With HSE06, we obtain for tetragonal ordered In0.2Al0.8As0.8Sb0.2 in I-4m2 a calculated energy band gap of 1.66 eV.

Calculations on monoclinic Y4MgSe7 in Cm with LDA yield a calculated energy band gap of 0.55 eV.

Calculations on BaSrY4O8 in F-43m with LDA yield a calculated energy band gap of 3.58 eV.

With HISS, we obtain for tetragonal ScSrBa2 in P4mm a calculated energy band gap of 0.00 eV.

Experiment gives BiSI (Pnma) an optical gap of 1.58 eV (light polarised E perpendicular to c). With HSEsol, we obtain for trigonal bismuth thioiodide in P3m1 a calculated energy band gap of 2.40 eV.

Calculations on tetragonal ordered LiMg0.5Cd0.5Bi in P-4m2 with HSE06 yield a calculated energy band gap of 0.32 eV.

Calculations on Zn5SeTe4 in I-4 with GW (G₀W₀@r²SCAN) yield a calculated energy band gap of 2.39 eV.

Calculations on BaZrF6 in Cmme (+3% biaxial strain in the (001) plane) with evGW@r²SCAN yield a calculated energy band gap of 11.75 eV.

With HSE06, we obtain for rhombohedral Al6GaAs5P2 in R3m a calculated energy band gap of 1.95 eV.

Calculations on rhombohedral Ag3Cs3P2 in R-3m with DD-RSH-CAM yield a calculated energy band gap of 2.46 eV.

With r²SCAN+SOC, we obtain for CdHfO3 in R-3 (+0.8% biaxial strain in the (10-10) plane) a calculated energy band gap of 3.47 eV.

With HSE03, we obtain for tetragonal Al2Zr3Sc in P-4m2 (same cell size and shape as ScZr3Sn2) a calculated energy band gap of 0.00 eV.

Calculations on tetragonal CuInMg in P4/nmm with rVV10 yield a calculated energy band gap of 0.00 eV.

Calculations on KNa2LaI6 in R3 with HSE06 yield a calculated energy band gap of 4.58 eV.

Calculations on monoclinic Sn2BaTe3 in C2/c with TASK yield a calculated energy band gap of 1.49 eV.

When unstrained InGaZnO4 (R-3m) is measured, the band gap is 3.27 eV (powder, optical gap). With DD-r²SCANH+SOC, we obtain for rhombohedral indium gallium zinc oxide in R3m (+1.5% strain along the [1-100] axis, no transverse cell relaxation) a calculated energy band gap of 3.92 eV.

Calculations on trigonal Be6S5O in P31m (+1.6% biaxial strain parallel to (0001)) with DD-r²SCANH yield a calculated energy band gap of 5.28 eV.

Calculations on tetragonal GaAgY4 in P4/mmm with HSE12s+SOC yield a calculated energy band gap of 0.00 eV.

With GGA-PBEsol, we obtain for trigonal ordered Ga0.5Al0.5As0.5Sb0.5 in P3m1 (-3.6% biaxial strain parallel to (0001)) (remark: doubtful: the gap is so narrow that the bands may be crossed or inverted) a calculated energy band gap of 0.10 eV.

With HSE06, we obtain for trigonal Sn2AuNi2 in P3m1 (external pressure of 3 GPa) a calculated energy band gap of 0.00 eV.

Calculations on rhombohedral Zn3Cd3MgTe7 in R3m with HSE06 yield a calculated energy band gap of 1.76 eV.

Calculations on tetragonal CuNb4Sc in P4/mmm with MS0 yield a calculated energy band gap of 0.00 eV.

With optB88-vdW, we obtain for MgPbZnSnTe4 in P2/m (on the lattice of MgPbCdSnTe4) a calculated energy band gap of 0.00 eV.

Calculations on trigonal Ca2BaS3 in P-3m1 (same cell size and shape as BaSr2S3) with HSE06 yield a calculated energy band gap of 3.28 eV.